First-principles data

Calculations on Al substituting for B (site 3 of 3) in BeB2C2 in Pmmn (1 in 16) with r2SCAN yield a unit-cell parameter a of 5.509 Å, a cell parameter along the b axis of 6.129 Å, a length of lattice vector c of 4.747 Å, an average distance from the dopant site to its 3 nearest neighbors of 1.804 Å and a ΔV/V (per-atom volumes) of 3.062 %.
Calculations on a Pb_In center (site 2 of 3) in Cu4In3Sn in Pmm2 (1 in 12) with r2SCAN yield a unit-cell parameter a of 3.533 Å, a cell parameter along the b axis of 4.130 Å, a length of lattice vector c of 9.745 Å, an average distance from the dopant site to its 7 nearest neighbors of 2.854 Å and a ΔV/V (per-atom volumes) of 0.907 %.
With r2SCAN, we obtain for a Br_Te center (site 3 of 3) in ordered Mg0.5Zn0.5S0.625Te0.375 in P3m1 (1 in 9) a unit-cell parameter a of 4.097 Å, a length of lattice vector c of 27.23 Å, an average distance from the dopant site to its 4 nearest neighbors of 2.800 Å and a ΔV/V (per-atom volumes) of 0.483 %.
Calculations on a Te_In center in wolframite-type indium vanadate (1 in 4) with r2SCAN yield a unit-cell parameter a of 4.784 Å, a cell parameter along the b axis of 5.619 Å, a length of lattice vector c of 5.046 Å, an average distance from the dopant site to its 6 nearest neighbors of 2.226 Å and a ΔV/V (per-atom volumes) of 2.786 %.
Calculations on a Ta_Al center (6-fold site) in Cu2Al3 in P-3m1 (1 in 27) with r2SCAN yield a unit-cell parameter a of 4.121 Å, a length of lattice vector c of 5.005 Å, an average distance from the dopant site to its 6 nearest neighbors of 2.597 Å and a ΔV/V (per-atom volumes) of 1.144 %.
With r2SCAN, we obtain for a Bi_Zr center in SnZrS3 in Pnma (1 in 8) a unit-cell parameter a of 9.434 Å, a cell parameter along the b axis of 3.791 Å, a length of lattice vector c of 14.00 Å, an average distance from the dopant site to its 6 nearest neighbors of 2.756 Å and a ΔV/V (per-atom volumes) of 0.254 %.
Calculations on SnTaO3 in C2 with r2SCAN yield a unit-cell parameter a of 5.307 Å, a cell parameter along the b axis of 9.179 Å, a length of lattice vector c of 7.047 Å and a lattice angle β of the conventional cell of 103.4 °.
With r2SCAN, we obtain for Be3CdZn3S7 in R3m a unit-cell parameter a of 3.689 Å and a length of lattice vector c of 64.40 Å.
Calculations on Sb substituting for Hg (site 2 of 2) in MgHgZnS3 in P3m1 (1 in 6) with r2SCAN yield a unit-cell parameter a of 3.965 Å, a length of lattice vector c of 20.39 Å, an average distance from the dopant site to its 4 nearest neighbors of 2.659 Å and a ΔV/V (per-atom volumes) of 2.126 %.
With HSE06, we obtain for Sr5N2S2 in C2/m a unit-cell parameter a of 13.95 Å, a cell parameter along the b axis of 4.900 Å, a length of lattice vector c of 8.067 Å, a crystal density of 3.902 g cm⁻³, a mean nearest-neighbour distance of 2.645 Å and a lattice angle β of the conventional cell of 125.1 °.
With r2SCAN, we obtain for KLa2TaO6 in C2/m a unit-cell parameter a of 12.78 Å, a cell parameter along the b axis of 5.793 Å and a length of lattice vector c of 8.892 Å.
With r2SCAN, we obtain for ordered Sn0.125Ge0.875 in Pm a unit-cell parameter a of 7.088 Å, a cell parameter along the b axis of 4.086 Å and a length of lattice vector c of 13.43 Å.
With r2SCAN, we obtain for ZrPdSi in Pnma a unit-cell parameter a of 6.643 Å, a cell parameter along the b axis of 3.893 Å and a length of lattice vector c of 7.615 Å. Experimentally, it has a = 6.59, b = 3.89, c = 7.57 Å (quoted from experiment, on the paper's own axes).
Calculations on a Cd_In center in Zr2InN in P63/mmc (1 in 8) with r2SCAN yield a unit-cell parameter a of 3.294 Å.
Calculations on 21R-silicon carbide with r2SCAN yield a unit-cell parameter a of 3.079 Å and a length of lattice vector c of 52.87 Å. Experiment gives SiC (R3m) a = 3.08, c = 52.89 Å (21R).
Calculations on a K_Y center (8-fold site) in Y5Ge3 in P63/mcm (1 in 20) with r2SCAN yield a unit-cell parameter a of 8.522 Å, a length of lattice vector c of 6.486 Å, an average distance from the dopant site to its 8 nearest neighbors of 3.218 Å and a ΔV/V (per-atom volumes) of 1.285 %.
Calculations on GeSe2 (germanium diselenide) in Fdd2 with r2SCAN yield a unit-cell parameter a of 8.411 Å, a cell parameter along the b axis of 8.420 Å, a length of lattice vector c of 9.540 Å, a crystal density of 4.534 g cm⁻³, a mean nearest-neighbour distance of 2.372 Å and an average bond length from Ge to its 4 closest atoms of 2.372 Å. Experimentally, GeSe2 (layered, α-GeS2 type, P21/c) has a density of 4.39 g/cm³.
With r2SCAN, we obtain for a Si_Al center (site 1 of 2) in Ga4Al3Sb7 in P1 (1 in 6) a unit-cell parameter a of 6.164 Å, a cell parameter along the b axis of 7.515 Å, a length of lattice vector c of 9.764 Å, an average distance from the dopant site to its 4 nearest neighbors of 2.643 Å and a ΔV/V (per-atom volumes) of 0.630 %.
With r2SCAN, we obtain for NiCu2O4 in Fddd a unit-cell parameter a of 7.733 Å, a cell parameter along the b axis of 7.773 Å and a length of lattice vector c of 9.856 Å.
Calculations on Ta4Ir5 in I4/mmm with r2SCAN (remark: doubtful: the cell's symmetry or starting geometry may have kept it from a lower structure) yield a unit-cell parameter a of 8.502 Å and a length of lattice vector c of 3.926 Å.
Calculations on ScTiTaO6 in P42nm with r2SCAN yield a unit-cell parameter a of 4.714 Å, a length of lattice vector c of 9.237 Å, a crystal density of 5.982 g cm⁻³, a mean nearest-neighbour distance of 1.982 Å and a shortest interatomic distance of 1.966 Å.
Calculations on a Mo_Cr center in Cr2InS4 in I41/amd (1 in 8) with PBEsol yield a unit-cell parameter a of 7.214 Å, a length of lattice vector c of 10.20 Å, an average distance from the dopant site to its 6 nearest neighbors of 2.438 Å and a ΔV/V (per-atom volumes) of -0.321 %.
With r2SCAN, we obtain for KLuW2O8 in C2/c a unit-cell parameter a of 10.63 Å, a cell parameter along the b axis of 10.24 Å and a length of lattice vector c of 7.489 Å. As measured, KLuW2O8 (C2/c) has a = 10.576, b = 10.214, c = 7.487 Å (single crystal, single-crystal X-ray diffraction, on the paper's own axes).
Calculations on Na3NiF6 in P21/c with HSE06 yield a unit-cell parameter a of 5.423 Å, a cell parameter along the b axis of 5.755 Å and a length of lattice vector c of 9.403 Å. Experiment gives Na3NiF6 (P21/c) a = 5.44, b = 5.67 Å (diffraction, on the paper's own axes).